First-principles data

1. HfSnTe4 in #164: LDA near-Fermi-level density of states (DOS, window half-width ≈ 0.2 eV) 0.374 states/eV per atom
2. VW3CN3 in #156, same cell size and shape as NbW3CN3: PBE near-Fermi-level density of states (DOS, window half-width ≈ 0.2 eV) 0.484 states/eV per atom
3. MoReSe4 in #187, same cell size and shape as MoReS4: rev-vdW-DF2 near-Fermi-level density of states (DOS, window half-width ≈ 0.2 eV) 0.462 states/eV per atom
4. body-centered cubic Ru: PBE near-Fermi-level density of states (DOS, window half-width ≈ 0.2 eV) 2.041 states/eV per atom, average electron speed at the Fermi level 3.598 10⁵ m/s
5. NiBi in #194, same cell size and shape as NiSb: TPSS near-Fermi-level density of states (DOS, window half-width ≈ 0.2 eV) 0.519 states/eV per atom, average electron speed at the Fermi level 7.076 10⁵ m/s, largest single-site spin moment (m_max) 0.000 Bohr magnetons
6. K in Im-3m: PBE near-Fermi-level density of states (DOS, window half-width ≈ 0.2 eV) 0.761 states/eV per atom, average electron speed at the Fermi level 8.131 10⁵ m/s, Voigt–Reuss–Hill shear modulus 1.21 GPa, VRH-averaged elastic modulus E 3.25 GPa, c11 4.02 GPa, c12 3.38 GPa; vs observed: shear modulus 1.3 GPa (bcc), Young's modulus 3.4 GPa, C11 3.7 GPa (cubic, single crystal, 295 K), C12 3.1 GPa (300 K)
7. CoSi2 in Fm-3m, on the lattice of RuSi2: PBE near-Fermi-level density of states (DOS, window half-width ≈ 0.2 eV) 0.508 states/eV per atom, average electron speed at the Fermi level 5.656 10⁵ m/s, largest single-site spin moment (m_max) 0.000 Bohr magnetons
8. Zr2Nb3CN4 in #71, -3% (001) biaxial strain: optB88-vdW (remark: doubtful: the k-mesh, or the interpolation on it, may be too coarse) near-Fermi-level density of states (DOS, window half-width ≈ 0.2 eV) 0.381 states/eV per atom
9. Si3C2Sn in P3m1: LDA near-Fermi-level density of states (DOS, window half-width ≈ 0.2 eV) 0.268 states/eV per atom
10. MoPtSe4 in #187, P = 1.5 GPa: SCAN near-Fermi-level density of states (DOS, window half-width ≈ 0.2 eV) 0.513 states/eV per atom
11. NiFe in #129, -1% (110) biaxial strain: vdW-DF near-Fermi-level density of states (DOS, window half-width ≈ 0.2 eV) 0.860 states/eV per atom, average electron speed at the Fermi level 3.135 10⁵ m/s, DOS spin polarization near EF -50.85 %, largest single-site spin moment (m_max) 2.586 Bohr magnetons; vs observed: unstrained Fe0.5Ni0.5 (alloy, Fm-3m): ordered moment 2.54 μB (single crystal, for Fe, 300 K, disordered, neutron scattering)
12. Lu2AuAlSe5 in #156, P = 2 GPa: RPBE near-Fermi-level density of states (DOS, window half-width ≈ 0.2 eV) 0.149 states/eV per atom
13. TiVO4 in #119, +1.2% (001) biaxial strain: PW91 near-Fermi-level density of states (DOS, window half-width ≈ 0.2 eV) 0.533 states/eV per atom, DOS spin polarization near EF 97.47 %, largest single-site spin moment (m_max) 0.989 Bohr magnetons
14. ZrTaWSi6 in #3, uniaxial strain ε = -1.5% along [010]: PBEsol near-Fermi-level density of states (DOS, window half-width ≈ 0.2 eV) 0.305 states/eV per atom, strain energy 4.650 meV atom⁻¹, applied uniaxial stress (σ > 0 for tension) -6.923 GPa
15. HfZrN2 in #187, +2.25% (10-10) biaxial strain: LDA near-Fermi-level density of states (DOS, window half-width ≈ 0.2 eV) 0.283 states/eV per atom
16. FeB in #62, uniaxial strain ε = -4.5% along [100]: PBE near-Fermi-level density of states (DOS, window half-width ≈ 0.2 eV) 0.754 states/eV per atom, DOS spin polarization near EF -81.71 %, largest single-site spin moment (m_max) 1.095 Bohr magnetons; vs observed: unstrained FeB (Pnma): ordered moment 1.1 μB (for Fe, 4 K, magnetisation)
17. NbWSSe3 in #156: PBE near-Fermi-level density of states (DOS, window half-width ≈ 0.2 eV) 0.451 states/eV per atom
18. Fe3Pd4Pt in #139: LDA near-Fermi-level density of states (DOS, window half-width ≈ 0.2 eV) 0.868 states/eV per atom, DOS spin polarization near EF -53.12 %, largest single-site spin moment (m_max) 3.033 Bohr magnetons
19. Ru4Co in R-3m, +2.4% biaxial strain in the (0001) plane: PBEsol near-Fermi-level density of states (DOS, window half-width ≈ 0.2 eV) 1.360 states/eV per atom, DOS spin polarization near EF -8.46 %, largest single-site spin moment (m_max) 1.520 Bohr magnetons
20. Ge2Sn in P3m1: PBE near-Fermi-level density of states (DOS, window half-width ≈ 0.2 eV) 0.076 states/eV per atom
21. TaMoSTe3 in P3m1: rev-vdW-DF2 near-Fermi-level density of states (DOS, window half-width ≈ 0.2 eV) 0.617 states/eV per atom
22. TiSiGe in #22: LDA near-Fermi-level density of states (DOS, window half-width ≈ 0.2 eV) 0.375 states/eV per atom
23. HfTiN2 in #187: r2SCAN+rVV10 near-Fermi-level density of states (DOS, window half-width ≈ 0.2 eV) 0.262 states/eV per atom
24. Cu2MnSn in Cmcm, -1.5% biaxial strain in the (100) plane: SCAN near-Fermi-level density of states (DOS, window half-width ≈ 0.2 eV) 0.398 states/eV per atom, DOS spin polarization near EF -34.36 %, largest single-site spin moment (m_max) 3.894 Bohr magnetons; vs observed: unstrained Cu2MnSn (Heusler, Fm-3m): ordered moment 4.1 μB (for Mn)